First-principles data

Crystal, Space group, Case, Method, Remark, Result, experiment
tantalum diarsenide, C2/m, -, revPBE0, doubtful, calculated band-gap energy 0.51 eV, -
Ca8SnGeP2, I4/mmm, pressure: 1 GPa, DFT (LDA), -, frequency of the lowest Γ-point optical mode (negative values denote imaginary frequencies) 83.95 cm^-1, -
CuZr2, C2/m, -, DFT-PBEsol, without LO-TO splitting, ω_max(Γ) 243 cm^-1, -
Sr2MnO3, Immm, in the Sr2CuO3 lattice, DFT-r2SCAN, without LO-TO splitting, ω_max(Γ) 521 cm^-1, -
Ag3AsSe4, P-43m, -, MGGAC, doubtful, D(E) averaged from about 0.2 eV below to about 0.2 eV above EF 0.292 states/eV per atom, -
Zr3PdPt2Zn3In3, Imm2, at 20 GPa, PET-OMAD-S (machine-learned potential), without LO-TO splitting, ω_max(Γ) 255 cm^-1, -
beta-bismuth tantalate, -, -, DFT-PBEsol, -, atomic volume 13.4 A^3/atom, BiTaO4 (Pnna): volume 13.72 Å³/atom (diffraction)
Al4Se3STe2, C2, -, HISS, -, calculated Eg (direct) 2.320 eV, -
Be6S5O, P31m, biaxially strained by +1.6% in the (0001) plane, PBEsol+D3(BJ), -, E_strain 5.231 meV/atom; average in-plane stress (tensile positive) 4.102 GPa, -
Ag2GaBS4, I-4, -, vdW-DF-cx, -, calculated band-gap energy 1.72 eV, -
RbKBr2F2, Cmcm, -, DD-RSH-CAM+SOC, -, calculated band-gap energy 5.49 eV, -
Ti3InN, Cmmm, -, MACE-MPA-0 (machine-learned potential), -, frequency of the lowest Γ-point optical mode (negative values denote imaginary frequencies) 48.35 cm^-1, -
Ta5Pt2, I4/mmm, -, DFT-PBEsol, without LO-TO splitting, ω_max(Γ) 175 cm^-1, -
Si3C, P-4m2, -0.8% biaxial strain in the (001) plane, DFT (LDA), -, calculated band-gap energy 0.00 eV, -
Sc2SiGe, Amm2, +2.25% shear strain between [010] and [001], OFR2, -, D(E) averaged from about 0.2 eV below to about 0.2 eV above EF 0.495 states/eV per atom; average vF 4.459 10⁵ m/s; E_strain 1.807 meV/atom; τ 1.400 GPa, -
IrSb2, Fm-3m, -, DFT-PBEsol, -, electrical resistivity at 300 K 15.6 uOhm cm, -
Na2InNbO4, I-42m, -, DFT-r2SCAN, -, ρ 4.021 g/cc; mean nearest-neighbour (NN) spacing 2.087 Å; cell parameter a 5.837 Å; lattice parameter c 7.702 Å; ⟨d⟩ from the In site to its 8 NNs 2.996 Å, -
YCdNS, R-3m, -, DFT (LDA), -, hole eff. mass (directional harmonic avg.) 0.327 m₀, -
theta-Al2O3, C2/m, "+2% biaxial strain in the (001) plane, other dimensions held", DFT-PBEsol, -, ε(0) 9.4, "unstrained Al2O3 (phase not stated): static permittivity 9.7 (ceramic, at 10 GHz)"
AuPd3In2, Amm2, -, DFT (LDA), -, D(E) averaged from about 0.2 eV below to about 0.2 eV above EF 0.317 states/eV per atom, -
CdZn4Te5, I-4m2, -, PET-MAD-S 1.6 (machine-learned potential), -, ΔHf -0.59 eV atom⁻¹, -
orthorhombic lanthanum tantalate, -, -1% strain applied along the [010] axis, DFT-r2SCAN, -, frequency of the lowest Γ-point optical mode (negative values denote imaginary frequencies) 54.03 cm^-1; ⟨ε∞⟩ 4.700; zero-frequency electronic refractive index (directional average) 2.168, "unstrained LaTaO4 (monoclinic P21/c): electronic permittivity 4.63 (ceramic, 300 K, infrared reflectivity fit)"
VW, Pm-3m, -, DFT-r2SCAN, -, electron-phonon interaction constant lambda 0.579; electronic mean free path ℓ at room temperature 8.539 nm, -
CaC2-type barium peroxide, -, -, r²SCAN+D3(BJ), -, effective mass of electrons 0.54 m₀, -
NiAu2CuSn2, Immm, pressure: 4 GPa, DFT-HSE06, -, atomic volume 17.1 A^3/atom, -
Pb3SnSe3Te, R3m, biaxially strained by -3% in the (0001) plane, DFT-r2SCAN, "doubtful: differences from other cells or methods may come from unequal k-meshes, smearings or other settings; without LO-TO splitting", ω_max(Γ) 158 cm^-1, -
LaCoSi3, I4mm, -, DFT-r2SCAN, -, ΔHf -0.63 eV atom⁻¹, -
SnHfO3, R3m, -, DFT-PBEsol, -, calculated Eg (direct) 2.659 eV, -
TiNi4Cu, F-43m, -, DFT-PBEsol, -, ΔHf -0.27 eV atom⁻¹, -
BaSrPd2Ag, C2, -, DFT-HSE06, -, calculated band-gap energy 0.00 eV, -
MgMoN2, P6_3/mmc, biaxially strained by +1% in the (0001) plane, DFT-PBEsol, -, (0001) out-of-plane strain -0.334 %, -
Ge4SF6, R3, pressure: 3 GPa, HSE06+D3(BJ), -, atomic volume 15.8 A^3/atom, -